## TiSSe, sheet, +3% uniaxial strain in its plane, at right angles to a shortest lattice vector, other dimensions held
RPBE results
calculated band-gap energy: 0.00 eV

## rhombohedral ScBN$_{2}$ (R3m)
rSCAN results
calculated band-gap energy: 2.85 eV

## orthorhombic Ba$_{2}$ZnSb$_{2}$ (Ibam), at the lattice parameters of Ba$_{2}$ZnBi$_{2}$
rSCAN results
calculated band-gap energy: 0.55 eV

## Ga2SeS, sheet
HSE06@PBE results
calculated band-gap energy: 3.14 eV

## orthorhombic Ga$_{3}$Al$_{3}$P$_{4}$As$_{2}$ (Pmm2), +2% uniaxial deformation along [010]
HSE06@PBE results
calculated band-gap energy: 1.96 eV

## tetragonal InSnTe$_{2}$ (P4/mmm), -1% (001) biaxial strain
DFT (LDA) results
calculated band-gap energy: 0.00 eV

## cubic VW (Pm$\bar{3}$m)
DFT-PBEsol results
calculated band-gap energy: 0.00 eV

## orthorhombic Ca$_{3}$SiO (Imma)
DFT-HSE06 results
calculated band-gap energy: 0.58 eV
experimental value: band gap 0.87 eV (powder, diffuse reflectance)

## hexagonal GaPb (P6$_{3}$/mmc)
DFT-PBEsol results
calculated band-gap energy: 0.00 eV

## orthorhombic MoZrS$_{4}$ (Cmmm), at 3 GPa
TPSS results
calculated band-gap energy: 0.00 eV

## orthorhombic ordered Ge$_{0.5}$Si$_{0.5}$O$_{2}$ (Cmmm), +0.8% uniaxial deformation along [100]
PBE+D3 results
calculated band-gap energy: 2.49 eV

## orthorhombic MgZn$_{5}$O$_{6}$ (C222), +1.5% uniaxial deformation along [001]
DFT-PBEsol results
calculated band-gap energy: 0.98 eV

## rhombohedral CTi$_{3}$O$_{8}$ (R3m)
DFT-PBE results
calculated band-gap energy: 2.61 eV

## tetragonal WReO$_{6}$ (P4/mmm), at 3 GPa
LAK results
calculated band-gap energy: 0.00 eV

## NaAuCl2 (P3m1)
PBE+D3(BJ) results
calculated band-gap energy: 0.25 eV

## rhombohedral ordered In$_{0.2}$Ga$_{0.8}$P$_{0.8}$Sb$_{0.2}$ (R3m), +0.5% uniaxial deformation along [0001]
DFT-PBEsol results
calculated band-gap energy: 0.00 eV

## hexagonal AlB$_{3}$N$_{2}$P$_{2}$ (P$\bar{6}$m2)
LDA (VWN) results
calculated band-gap energy: 0.59 eV

## Pb3Se2Te (C2/c)
LAK results
calculated band-gap energy: 1.08 eV

## RuCo5Ni (Cm), -2.4% uniaxial strain along [010]
DFT-PBE results
calculated band-gap energy: 0.00 eV

## trigonal ordered MoSe$_{1.5}$Te$_{0.5}$ (P3m1), -2.25% (0001) biaxial strain
HSE06@PBE results
calculated band-gap energy: 1.08 eV
experimental value: MoSe1.5Te0.5 (alloy, P63/mmc): optical gap 1.42 eV (1 layer, photoluminescence peak)

## MgGeV2O8 (Amm2)
HSE03 results
calculated band-gap energy: 1.90 eV

## monoclinic ordered CoNiGe$_{0.5}$Si$_{1.5}$ (Pm), -3% (100) biaxial strain
DFT-PBEsol results
calculated band-gap energy: 0.00 eV

## VNb2CN2 (Immm)
DFT-PBE results
remark: doubtful
calculated band-gap energy: 0.00 eV

## cubic CaHF (F$\bar{4}$3m)
GW (G₀W₀@PBE) results
calculated band-gap energy: 7.99 eV

## monoclinic ordered Ta$_{0.75}$Nb$_{0.25}$C (C2/m), +1% uniaxial deformation along [001]
DFT-PBEsol results
calculated band-gap energy: 0.00 eV

## CSn5 (Imm2), at 2 GPa
DFT (LDA) results
calculated band-gap energy: 0.00 eV

## K2TiCl6 (P21/c)
HSEsol results
calculated band-gap energy: 3.50 eV

## tetragonal Pb$_{2}$SnTiO$_{6}$ (P4/mmm)
SCAN results
calculated band-gap energy: 2.25 eV

## ScGe$_{2}$SbS$_{5}$, 2D sheet, biaxial in-plane strain ε = +1%
DFT-PBEsol results
calculated band-gap energy: 0.81 eV

## rhombohedral ordered In$_{0.4}$Al$_{0.6}$As (R3m)
r2SCAN+D3(BJ) results
calculated band-gap energy: 1.32 eV

## trigonal ordered Hf$_{1.5}$Ti$_{1.5}$Al$_{3}$C$_{5}$ (P$\bar{3}$m1), at the lattice parameters of Hf$_{3}$V$_{3}$Al$_{6}$C$_{10}$
DFT-PBEsol results
calculated band-gap energy: 0.00 eV

## tetragonal Li$_{2}$InSb (P4/mmm), +1.6% (001) biaxial strain
revPBE results
calculated band-gap energy: 0.00 eV